Simulation summary

formula, symmetry, case, theory, result, experiment
Mo2RuCuAl8, "Pmm2, orthorhombic", under biaxial strain of +1% in the (001) plane, PBE, density of electronic states g(E) within roughly 0.4 eV on either side of the Fermi level 0.475 states/eV per atom, -
Si2CGe, P3m1, +0.75% uniaxial strain along [1-100], rev-vdW-DF2, density of electronic states g(E) within roughly 0.4 eV on either side of the Fermi level 0.222 states/eV per atom, -
Ti2Al3C4, "P63/mmc, hexagonal", -, LDA, density of electronic states g(E) within roughly 0.4 eV on either side of the Fermi level 0.166 states/eV per atom, -
ZrTi2N3, C2/m, +1.2% biaxial strain in the (010) plane, TPSS, density of electronic states g(E) within roughly 0.4 eV on either side of the Fermi level 0.407 states/eV per atom, -
Zr6C5, "C2/m, monoclinic", -, LDA, density of electronic states g(E) within roughly 0.4 eV on either side of the Fermi level 0.300 states/eV per atom, -
TaW3S4Se4, "P3m1, trigonal", -, GFN1-xTB (tight binding), density of electronic states g(E) within roughly 0.4 eV on either side of the Fermi level 0.290 states/eV per atom, -
Sn4C9Si3, "P3m1, trigonal", under biaxial strain of +0.8% in the (0001) plane, BLYP, density of electronic states g(E) within roughly 0.4 eV on either side of the Fermi level 0.155 states/eV per atom, -
Nb2TiWS8, "Cm, monoclinic", -, PBEsol, density of electronic states g(E) within roughly 0.4 eV on either side of the Fermi level 0.372 states/eV per atom, -
GeGa4Te7, P-3m1, -, r²SCAN, density of electronic states g(E) within roughly 0.4 eV on either side of the Fermi level 0.401 states/eV per atom, -
Hf2Zr3NbN6, "P3m1, trigonal", shear strain of +2.4% between the [1-100] and [0001] directions, r²SCAN, density of electronic states g(E) within roughly 0.4 eV on either side of the Fermi level 0.269 states/eV per atom, -
NbW3S8, "P-6m2, hexagonal", -, GFN1-xTB (tight binding), density of electronic states g(E) within roughly 0.4 eV on either side of the Fermi level 0.263 states/eV per atom; G_VRH 27.70 GPa; Young's modulus (Voigt–Reuss–Hill average) 72.06 GPa; elastic stiffness c11 179.9 GPa; elastic stiffness c12 41.00 GPa; elastic stiffness c13 14.64 GPa, -
Mn3SnC, "R-3m, rhombohedral", -, PBE, density of electronic states g(E) within roughly 0.4 eV on either side of the Fermi level 0.795 states/eV per atom; largest atomic spin magnetic moment 1.538 μ_B, "Mn3SnC (cubic antiperovskite, Pm-3m): ordered moment = 2.4 μB (powder, for Mn, neutron diffraction)"